{"compound": "BaTa2O6", "space_group": "C2/m", "method": "GGA-PBEsol", "remark": "without LO-TO splitting", "highest zone-center phonon [cm⁻¹]": 835}
{"compound": "HfCo2Ga", "space_group": "Fm-3m", "method": "r²SCAN", "remark": "without LO-TO splitting", "highest zone-center phonon [cm⁻¹]": 218}
{"compound": "Li2Ca2BrCl5", "space_group": "P1", "method": "HSE", "remark": "without LO-TO splitting", "highest zone-center phonon [cm⁻¹]": 287}
{"compound": "BaHgAsH", "space_group": "P4/nmm", "method": "GGA-PBEsol", "remark": "without LO-TO splitting", "highest zone-center phonon [cm⁻¹]": 774}
{"compound": "HfZrS2Te2", "space_group": "Cm", "system": "(100) in-plane biaxial strain of +2%", "method": "rVV10", "remark": "without LO-TO splitting", "highest zone-center phonon [cm⁻¹]": 285}
{"compound": "ScSnTe", "space_group": "P4/nmm", "system": "1 GPa", "method": "GGA-PBEsol", "remark": "without LO-TO splitting", "highest zone-center phonon [cm⁻¹]": 205}
{"compound": "KAgRbIrH6", "space_group": "F-43m", "method": "r²SCAN", "remark": "without LO-TO splitting", "highest zone-center phonon [cm⁻¹]": 2261}
{"compound": "B2 CoGa", "system": "+2% uniaxial deformation along [001], cell otherwise fixed", "method": "LDA", "remark": "without LO-TO splitting", "highest zone-center phonon [cm⁻¹]": 241}
{"compound": "lanthanum orthoantimonate", "space_group": "Cmmm", "method": "GGA-PBEsol", "remark": "without LO-TO splitting", "highest zone-center phonon [cm⁻¹]": 718}
{"compound": "InAlP2", "space_group": "P-4m2", "system": "0.5 GPa", "method": "GFN1-xTB (tight binding)", "remark": "without LO-TO splitting", "highest zone-center phonon [cm⁻¹]": 381}
{"compound": "Ag2POF5", "space_group": "Imm2", "system": "on the lattice of Ag2AsOF5", "method": "GGA-PBEsol", "remark": "without LO-TO splitting", "highest zone-center phonon [cm⁻¹]": 882}
{"compound": "cubic boron arsenide", "space_group": "F-43m", "system": "uniaxial strain ∥ [110]: -0.8%", "method": "PET-OMat-S (machine-learned potential)", "remark": "without LO-TO splitting", "highest zone-center phonon [cm⁻¹]": 693, "measured": "unstrained BAs (zinc blende, F-43m): highest zone-centre phonon = 697.7 cm⁻¹ (single crystal, Raman spectroscopy)"}
{"compound": "BaAg2Pb2", "space_group": "I4/mmm", "method": "HSE12s+SOC", "remark": "without LO-TO splitting", "highest zone-center phonon [cm⁻¹]": 117}
{"compound": "LiBrF2", "space_group": "P63/mmc", "method": "r²SCAN", "remark": "without LO-TO splitting", "highest zone-center phonon [cm⁻¹]": 527}
{"compound": "potassium aurate", "space_group": "Cmcm", "method": "r²SCAN", "remark": "without LO-TO splitting", "highest zone-center phonon [cm⁻¹]": 609}
{"compound": "Bi2STeBr2", "space_group": "P3m1", "method": "rVV10", "remark": "without LO-TO splitting", "highest zone-center phonon [cm⁻¹]": 228}
{"compound": "LaZn3Ge", "space_group": "I4mm", "method": "GGA-PBEsol", "remark": "without LO-TO splitting", "highest zone-center phonon [cm⁻¹]": 226}
{"compound": "In5AlP4As2", "space_group": "P3m1", "method": "HSE", "remark": "without LO-TO splitting", "highest zone-center phonon [cm⁻¹]": 431}
{"compound": "NaIn3P2Te2", "space_group": "P-4m2", "system": "(001) in-plane biaxial strain of -1%", "method": "r²SCAN", "remark": "without LO-TO splitting", "highest zone-center phonon [cm⁻¹]": 315}
{"compound": "Zr2NbTiSi4", "space_group": "Pm", "method": "GGA-PBEsol", "remark": "without LO-TO splitting", "highest zone-center phonon [cm⁻¹]": 430}
{"compound": "MnAgZnIn", "space_group": "P4mm", "method": "PET-OMat-S (machine-learned potential)", "remark": "doubtful: it relaxed to a cell whose proportions differ from the given one's by over 8%; without LO-TO splitting", "highest zone-center phonon [cm⁻¹]": 198}
{"compound": "CaPtN", "space_group": "P42/mmc", "system": "(110) in-plane biaxial strain of +4.5%", "method": "r²SCAN", "remark": "without LO-TO splitting", "highest zone-center phonon [cm⁻¹]": 865}
{"compound": "HfRu2Ge", "space_group": "P4/mmm", "method": "r²SCAN", "remark": "without LO-TO splitting", "highest zone-center phonon [cm⁻¹]": 237}
{"compound": "Ta5NbRh2", "space_group": "P-4m2", "method": "GGA-PBEsol", "remark": "without LO-TO splitting", "highest zone-center phonon [cm⁻¹]": 297}